* ordered CuGa0.5Al0.5Te2 [I-4]: GGA-PBE (remark: doubtful) density 5.389 g/cm³
* Si3GeO8 [C2]: SevenNet-l3i5 (machine-learned potential) volume 15.4 Å³ per atom
* LuNbO4 [P21]: MACE-MPA-0 (machine-learned potential) (remark: without LO-TO splitting) highest zone-center phonon frequency 733 cm⁻¹
* Sr2ZrGeO6 [Fm-3m]: rigid-ion Morse (force field) volume 12.7 Å³ per atom
* gallium niobate [P-4m2]: GGA-PBEsol calculated band gap 2.36 eV
* bismuth ferrite [R3c], (10-10) biaxial strain, ε = +1%: DFT-LDA volume 11.0 Å³ per atom [lab value: unstrained BiFeO3 (R3c): volume = 12.36 Å³/atom (296 K, diffraction)]
* SnSi5Ge6 [Pmm2], uniaxial [010] strain of -1.5%: GGA-PBEsol (remark: doubtful: the gap is so narrow that the bands may be inverted) mean electron effective mass 0.27 electron masses
* orthorhombic magnesium silicon nitride, (001) biaxial strain, ε = +0.8%: PBEsol+D3 calculated band gap 3.86 eV [lab value: unstrained MgSiN2 (wurtzite-type superstructure, orthorhombic, Pna21): band gap = 5.6 eV (powder, X-ray absorption and emission spectroscopy)]
* Y-Mn-Al compound YMnAl [P4/nmm]: PW91 density of states within about 0.2 eV of the Fermi level 0.870 states/eV per atom, spin polarisation near the Fermi level -39.86 %, largest spin moment on one atom 2.322 μB
* InB2PAs2 [P3m1], in the unit cell of GaB2PAs2: r²SCAN mean distance to the nearest neighbour 2.044 Å, mean distance from the In site to its 4 nearest neighbours 2.393 Å
* SrTiRu2Si2 (strontium titanium ruthenium silicide) [P4mm]: MACE-MPA-0 (machine-learned potential) (remark: without LO-TO splitting) highest zone-center phonon frequency 320 cm⁻¹
* Sr-Hg compound SrHg [Pm-3m]: GGA-PBE bulk modulus 28 GPa
* Mg5CdO6 [C2/m], +1.5% biaxial strain in the (001) plane: PET-MAD-S 1.6 (machine-learned potential) energy relative to the unstrained cell 4.824 meV/atom, mean in-plane stress, positive in tension 4.994 GPa
* La3Sc [Imm2], -2.4% uniaxial strain along [010]: DFT-LDA calculated band gap 0.00 eV
* Co-Rh-Al compound Co4Rh3Al7 [P3m1]: SevenNet-l3i5 (machine-learned potential) lowest optical phonon at the zone centre (negative if imaginary) 29.67 cm⁻¹
* ordered Hf0.5Zr0.5SiO4 [I-4m2], (001) biaxial strain, ε = -3%: PBE0@PBE calculated band gap 8.00 eV
* BiPb2TaO6 (bismuth lead tantalum oxide) [Fm-3m]: DFT-LDA lowest optical phonon at the zone centre (negative if imaginary) -228.3 cm⁻¹
* RbBiF4 (rubidium bismuth fluoride) [R-3m], in the unit cell of KBiF4: SevenNet-l3i5 (machine-learned potential) (remark: without LO-TO splitting) highest zone-center phonon frequency 444 cm⁻¹
* Nb-Mo-Co compound NbMoCo6 [P-6m2]: LDA (VWN) density of states within about 0.2 eV of the Fermi level 1.034 states/eV per atom, largest spin moment on one atom 0.000 μB
* Ti2CO2 [I-4m2], at 6 GPa: GGA-PBEsol volume 11.5 Å³ per atom
* rhombohedral bismuth selenide [R-3m]: GFN1-xTB (tight binding) bulk modulus 43 GPa [lab value: bulk modulus = 53 GPa (rhombohedral tetradymite, 300 K, high-pressure powder XRD)]
* rock-salt hafnium nitride [Fm-3m]: r²SCAN bulk modulus 292 GPa [lab value: bulk modulus = 306 GPa (rock salt, from single-crystal elastic constants)]
* WC-type molybdenum mononitride [P-6m2]: r²SCAN lowest optical phonon at the zone centre (negative if imaginary) 495.6 cm⁻¹
* Cd3SeTe2 [P3m1]: PBE+D3 formation energy -0.56 eV per atom
* ordered LiCa2Hg0.5Cd0.5 [R-3m]: GGA-PBEsol calculated band gap 0.00 eV
* Cd2HgS2Se [P3m1]: GGA-PBE (remark: doubtful: the gap is so narrow that the bands may be crossed or inverted) calculated band gap 0.09 eV
* cubic perovskite CaSnO3 [Pm-3m]: GW (G₀W₀@PBE) calculated smallest direct gap 4.582 eV
* K5NaS3 (potassium sodium sulfide) [P-62m], in the unit cell of K5NaSe3: GGA-PBE calculated smallest direct gap 1.218 eV
* CuAlSb4O12 [P2/m]: GGA-PBE volume 11.8 Å³ per atom
* ordered NaTa0.5Nb0.5O3 [P4/mmm]: GGA-PBE (remark: without LO-TO splitting) highest zone-center phonon frequency 896 cm⁻¹
* ordered W0.5Mo0.5Te2 [P-6m2], (0001) biaxial strain, ε = -0.5%: HSE06@PBE calculated band gap 1.11 eV
* AgInTe2 [P-4m2]: rev-vdW-DF2 formation energy -0.19 eV per atom [lab value: AgInTe2 (I-42d): formation enthalpy = -123 kJ/mol]